Calculated properties

| Compound | Symmetry | Method | Result | experiment |
|---|---|---|---|---|
| lanthanum nickel manganite | Fm-3m | PBE | V/N 12 Å^3/atom | - |
| Li₂B₂O₃F₂ | P2₁ | r2SCAN | density ρ 2.64 g cm⁻³; ΔE vs. competing phases 77 meV atom⁻¹; cohesive energy (E_coh) 5.62 eV/atom | - |
| Co₂SeCl₂ | I-4m2 | r2SCAN | density ρ 3.78 g cm⁻³; ΔE vs. competing phases 41 meV atom⁻¹; cohesive energy (E_coh) 3.61 eV/atom | - |
| NbBe4Si | P-6m2 | r2SCAN | density ρ 4.16 g cm⁻³; ΔE vs. competing phases 179 meV atom⁻¹; cohesive energy (E_coh) 4.50 eV/atom; density of states at the Fermi energy 0.35 per eV per atom | - |
| Li₂Ni₃TiO₆ | Fmmm | r2SCAN+U | density ρ 5.13 g cm⁻³; ΔE vs. competing phases 28 meV atom⁻¹ | - |
| ordered Cs₀.₇₅Li₀.₂₅Cl | Amm2 | r2SCAN+rVV10 | density ρ 3.38 g cm⁻³; ΔE vs. competing phases 62 meV atom⁻¹; cohesive energy (E_coh) 3.38 eV/atom | - |
| LiRuO₃ | R3c | HSE06 | calculated band gap 1.5 eV | - |
| KTlPb2S3 | Cc | a learned potential, which relaxed it where DFT didn't | MLIP equilibrium volume V_0 29.64 Å^3/atom; formation energy from geometry optimization with a machine learning interatomic potential alone -0.610 eV/atom; energy above hull after MLIP-only relaxation 30 meV atom⁻¹ | - |
| Ni₆Mn₃Se₄S₄ | R3m | PBE | B_0 86 GPa | - |
| Co₃Ni₂Be₅ | P4/mmm | r2SCAN | B_0 206 GPa | - |
| Mn₂Ge₃O₈ | C2/m | r2SCAN+U+rVV10 | formation energy from the elements -2.0 eV/atom | - |
| NaMn2F6 | R3 | r2SCAN+U | density ρ 3.54 g cm⁻³; ΔE vs. competing phases 60 meV atom⁻¹ | - |
| Be₄In₅Ir₃S₁₆ | P-1 | r2SCAN, on the structure from r2SCANh | optical relative permittivity at the r²SCAN level 8.08 | - |
| Rb₂LiGaF₆ | P-3m1 | r2SCAN | V/N 15 Å^3/atom | Rb2LiGaF6 (R-3m): volume 14.17 Å³/atom (diffraction) |
| CrMnAs | F-43m | r2SCAN | largest local moment 3.91 Bohr magnetons; magnetisation μ_0M 0.00 T; magnitude of the spin polarisation P at the Fermi energy 81 %; ferromagnetic stabilization energy relative to the lowest competing magnetic order -392.8 meV per magnetic atom | CrMnAs (Cu2Sb type, P4/nmm): ordered moment 3.14 μB (for Mn, M(II) site, mainly Mn) |
| germanium telluride | Cmc2₁ | r2SCAN+rVV10 | calculated smallest direct gap 1.06 eV | - |